{"formula": "SiO2", "sg": "I41/amd", "case": "-1% uniaxial strain along [100]", "xc": "non-SCC DFTB (tight binding)", "atomic volume [Å³ per atom]": 18.9, "observed": "unstrained SiO2 (P3221): volume = 12.54 Å³/atom (diffraction)"}
{"formula": "CaLaIn4", "sg": "F-43m", "xc": "PBEsol", "atomic volume [Å³ per atom]": 26.2}
{"formula": "Co2Cu2Al3", "sg": "I4mm", "xc": "r2SCAN", "atomic volume [Å³ per atom]": 12.0}
{"formula": "In2Ga3As2Sb3", "sg": "R3m", "case": "under biaxial strain of +1.6% in the (0001) plane", "xc": "PBEsol", "atomic volume [Å³ per atom]": 29.2}
{"formula": "Ca3Y", "sg": "Cmmm", "xc": "GAM", "atomic volume [Å³ per atom]": 39.1}
{"formula": "SbNO2F6", "sg": "Cmmm", "case": "at a pressure of 4 GPa", "xc": "HSE06+D3", "remark": "doubtful: two programs disagree under rev-vdW-DF2", "atomic volume [Å³ per atom]": 12.0}
{"formula": "YCoIn5", "sg": "P4/mmm", "case": "uniaxial strain ∥ [001]: +1.6%", "xc": "PBEsol", "atomic volume [Å³ per atom]": 21.5}
{"formula": "Hf2ZrO", "sg": "Cc", "case": "under biaxial strain of +0.5% in the (001) plane", "xc": "HSE06", "atomic volume [Å³ per atom]": 17.6}
{"formula": "Ru3Ni3Ge2Si2", "sg": "Cm", "case": "under biaxial strain of +0.5% in the (010) plane", "xc": "SevenNet-l3i5 (machine-learned potential)", "atomic volume [Å³ per atom]": 14.4}
{"formula": "MnGeBr4", "sg": "C2/m", "xc": "r2SCAN+rVV10", "atomic volume [Å³ per atom]": 27.9}
{"formula": "epsilon-Co", "sg": "P4132", "case": "under biaxial strain of -3.6% in the (001) plane", "xc": "MACE-MPA-0 (machine-learned potential)", "atomic volume [Å³ per atom]": 10.7, "observed": "unstrained Co (Fm-3m): volume = 11.13 Å³/atom (diffraction)"}
{"formula": "Ag4ScGaB2S8", "sg": "C2", "xc": "PBEsol", "atomic volume [Å³ per atom]": 18.8}
{"formula": "Ag5PdAl", "sg": "P1", "case": "at a pressure of 12 GPa", "xc": "r2SCAN", "atomic volume [Å³ per atom]": 15.2}
{"formula": "Ni3Cu2Zn3", "sg": "Immm", "case": "-3% biaxial strain in the (001) plane", "xc": "r2SCAN", "atomic volume [Å³ per atom]": 11.1}
{"formula": "SnSi4C3Ge2", "sg": "Imm2", "case": "under biaxial strain of +0.5% in the (100) plane", "xc": "r2SCAN+rVV10", "atomic volume [Å³ per atom]": 16.1}
{"formula": "C4H10N4S2", "sg": "P-1", "case": "at a pressure of 4 GPa", "xc": "HSE06+D3", "atomic volume [Å³ per atom]": 8.4}
{"formula": "Hf4Zr4Mo3WIr4", "sg": "P-43m", "case": "under biaxial strain of -1.5% in the (001) plane", "xc": "HSE06", "atomic volume [Å³ per atom]": 17.2}
{"formula": "413 MAX phase Ti4AlN3", "xc": "MACE-MPA-0 (machine-learned potential)", "atomic volume [Å³ per atom]": 11.3, "observed": "volume = 11.33 Å³/atom (diffraction)"}
{"formula": "Mn3NP", "sg": "Cmcm", "xc": "r2SCAN", "remark": "doubtful", "atomic volume [Å³ per atom]": 10.9}
{"formula": "Zn3P2O8", "sg": "P-1", "case": "uniaxial strain ∥ [010]: -2.25%", "xc": "PBEsol", "atomic volume [Å³ per atom]": 11.2, "observed": "unstrained Zn3P2O8 (C2/c): volume = 12.80 Å³/atom (diffraction)"}
{"formula": "CuAuInAlTe4", "sg": "I-4", "xc": "HSE06", "atomic volume [Å³ per atom]": 30.2}
{"formula": "CdS", "sg": "R3m", "xc": "HSE06", "atomic volume [Å³ per atom]": 25.5, "observed": "CdS (F-43m): volume = 24.81 Å³/atom (diffraction)"}
{"formula": "Ba2Cu4Sn3Bi", "sg": "P-4m2", "xc": "PET-OMat-S (machine-learned potential)", "atomic volume [Å³ per atom]": 24.6}
{"formula": "MgTi2C", "sg": "R-3m", "xc": "SevenNet-0 (machine-learned potential)", "atomic volume [Å³ per atom]": 15.5}